{"formula": "Rb2ScGaBr6", "sg": "R-3", "xc": "HSE06", "computed VBM–CBM gap [eV]": 3.71}
{"formula": "AgCuAsO4", "sg": "I-4", "case": "+4.5% shear strain between [100] and [001]", "xc": "HISS", "computed VBM–CBM gap [eV]": 3.88}
{"formula": "SbSeCl", "sg": "C2/m", "case": "+3% biaxial strain in the (100) plane", "xc": "LDA", "computed VBM–CBM gap [eV]": 0.69}
{"formula": "Nb4TiMo3", "sg": "P4/mmm", "xc": "AM05", "computed VBM–CBM gap [eV]": 0.00}
{"formula": "In2AlN3", "sg": "P-3m1", "case": "at 9 GPa", "xc": "HSE06", "computed VBM–CBM gap [eV]": 2.61}
{"formula": "YSH", "sg": "P63/mmc", "case": "+1% biaxial strain in the (11-20) plane", "xc": "SCAN0", "computed VBM–CBM gap [eV]": 3.93}
{"formula": "Li2CdF6", "sg": "Fm-3m", "xc": "rSCAN", "remark": "doubtful: a missing or small moment may come from starting with too little spin, or none", "computed VBM–CBM gap [eV]": 0.00}
{"formula": "Mg2ZnN2", "sg": "I4/mmm", "case": "-2.4% biaxial strain in the (100) plane", "xc": "TASK", "computed VBM–CBM gap [eV]": 0.65}
{"formula": "β-Ga2O3", "sg": "C2/m", "xc": "HSE06", "computed VBM–CBM gap [eV]": 4.11, "experiment": "band gap 4.7 eV (approximate value)"}
{"formula": "NiAg3", "sg": "P4/mmm", "xc": "HSE06", "computed VBM–CBM gap [eV]": 0.00}
{"formula": "Ba2Ag2Bi2SeS5", "sg": "Pm", "xc": "HSE06", "computed VBM–CBM gap [eV]": 1.92}
{"formula": "orthorhombic MgSiN2", "sg": "Pna21", "case": "+2.25% biaxial strain in the (100) plane", "xc": "HSE06", "computed VBM–CBM gap [eV]": 5.27, "experiment": "unstrained MgSiN2 (wurtzite-type superstructure, orthorhombic, Pna21): band gap 5.6 eV (powder, X-ray absorption and emission spectroscopy)"}
{"formula": "SnPo", "sg": "F-43m", "xc": "HSE06", "computed VBM–CBM gap [eV]": 0.00}
{"formula": "ScS", "sg": "P63/mmc", "xc": "HSE06", "computed VBM–CBM gap [eV]": 0.00, "experiment": "ScS (Fm-3m): band gap 0 eV (metallic, no gap)"}
{"formula": "Mg2FeH6", "sg": "Fm-3m", "case": "at 20 GPa", "xc": "GW (G0W0@PBE)", "computed VBM–CBM gap [eV]": 3.18}
{"formula": "HgZnSn2Sb4", "sg": "I-4", "case": "+1.5% shear strain between [110] and [001]", "xc": "r2SCAN+D3(BJ)-ATM", "computed VBM–CBM gap [eV]": 0.00}
{"formula": "ScPd2ZnGa2", "sg": "P-3m1", "xc": "N12", "computed VBM–CBM gap [eV]": 0.00}
{"formula": "Fe3Zn", "sg": "P-6m2", "xc": "HSE12", "computed VBM–CBM gap [eV]": 0.00}
{"formula": "CaZnAsN", "sg": "P4/nmm", "xc": "HSE06", "computed VBM–CBM gap [eV]": 0.00}
{"formula": "Ti3Zn2Ga", "sg": "P4/mmm", "xc": "r2SCAN+SOC", "computed VBM–CBM gap [eV]": 0.00}
{"formula": "Sr3Al2As3P", "sg": "C2", "case": "+2.4% uniaxial strain along [100], other dimensions held", "xc": "PBEsol", "computed VBM–CBM gap [eV]": 1.13}
{"formula": "NaAgCdGeO4", "sg": "I-4", "case": "on the lattice of NaAgCdPbO4", "xc": "HSE06", "computed VBM–CBM gap [eV]": 1.99}
{"formula": "tetragonal PbTiO3", "sg": "P4mm", "xc": "N12-SX", "computed VBM–CBM gap [eV]": 3.25}
{"formula": "cubic BaZrO3", "sg": "Pm-3m", "xc": "rSCAN", "computed VBM–CBM gap [eV]": 3.75, "experiment": "band gap 4.93 eV (powder, diffuse reflectance)"}